Computed values

According to PET-OMat-S (machine-learned potential), WMoAl10 (P312) (+1.5% uniaxial strain along [1-100]) has an average volume per atom of 15.5 Å³/atom.
At the SevenNet-0 (machine-learned potential) level, Co3RuSi8 (R-3m, No. 166) shows an elastic tensor component C44 of 26.33 GPa, a ν (Hill average) of 0.461, a polycrystalline longitudinal sound velocity of 5.876 km s⁻¹, a transverse sound velocity vt of the polycrystalline aggregate of 1.584 km s⁻¹ and a Debye characteristic temperature from elastic data of 226.4 K.
At the DFT-PBEsol level, ScAlN2 (P2/m) shows an effective mass of electrons of 0.30 m_e.
At the DFT-PBE level, BiCa2NbO6 (I4/m, No. 87) shows an orientationally averaged effective hole mass (harmonic average) of 0.429 m_e.
At the DFT-PBE level, ordered Al0.25Ga0.75N (P3m1, No. 156) (uniaxial strain ε = -2.25% along [11-20]) shows an effective mass of electrons of 0.21 m_e.
At the GLLB-SC level, Ge2SbScTe5 (P3m1, No. 156) shows a calculated bandgap energy of 0.71 eV.
According to DFT-r2SCAN, Sn3Te8Zr (R-3m, No. 166) has an average volume per atom of 33.7 Å³/atom.
At the rSCAN level, Mg5Rb2Sn3 (I4/mmm, No. 139) shows a calculated bandgap energy of 0.00 eV.
According to SevenNet-l3i5+D3(BJ) (machine-learned potential), NaBaCeSbO6 (F-43m) (-1% uniaxial strain along [111]) has an average volume per atom of 15.0 Å³/atom.
At the DFT-PBE level, Sr2PdO3 (Immm) (+1.5% biaxial strain in the (100) plane) shows a longest center-to-vertex distance in the O coordination polyhedron of 2.081 Å and a lattice strain perpendicular to the (100) planes of -0.907 %.
At the DFT-PBE level, α-PbO2-type O2Sn (Pbcn, No. 60) shows an average volume per atom of 12.2 Å³/atom. As measured, O2Sn (P42/mnm) has a volume of 11.92 Å³/atom (diffraction).
According to DFT-PBEsol, ordered Sn0.5Ge0.5Se0.5Te0.5 (Amm2, No. 38) ((001) in-plane biaxial strain of -1.5%) has a total energy per atom referenced to zero strain of 6.309 meV per atom and an average in-plane stress (σxx + σyy)/2 (tensile > 0) of -2.551 GPa.
At the DFT-PBE level, CoMoP2 (P-3m1, No. 164) shows a calculated bandgap energy of 0.00 eV.
According to DFT-PBE, beta′-AgZn (Pm-3m) (+2.25% uniaxial strain along [110]) (remark: doubtful: the k-mesh, or the interpolation on it, may be too coarse) has a total energy per atom referenced to zero strain of -1.376 meV per atom and a longitudinal stress in uniaxial tension (+) or compression (−) of 0.705 GPa.
According to DFT-r2SCAN, ordered Sc2Se1.5Te1.5 (Pm, No. 6) (remark: doubtful: it includes the strain energy of another functional's geometry) has a formation energy from the elements of -1.54 eV per atom.
At the revTPSS level, CoPb2S6W (Fm-3m, No. 225) (at 8 GPa) (remark: doubtful) shows a N(E) within ~0.2 eV of EF of 0.453 states/eV per atom and a spin polarization near the Fermi level of 35.82 %.